First-principles data

TiTa2O7(001) surface [I-4m2, no. 119] by r2SCAN+rVV10 => ionization potential (semilocal DFT) 6.91 eV, CBM depth below vacuum (semi-local functional) 4.80 eV
SrAgBi [P4/nmm, no. 129] by DFT-r2SCAN => average volume per atom 29.9 Å^3/atom; vs expt.: SrAgBi (P63/mmc): volume = 29.10 Å³/atom (diffraction)
SiC: 4H-SiC with 1 N and 1 H added, structure 7d41b1 by PBEsol => E − E_initial 0.55 eV
Cu2Al2SeS3 [C2, no. 5] by r2SCAN+rVV10 => average volume per atom 18.9 Å^3/atom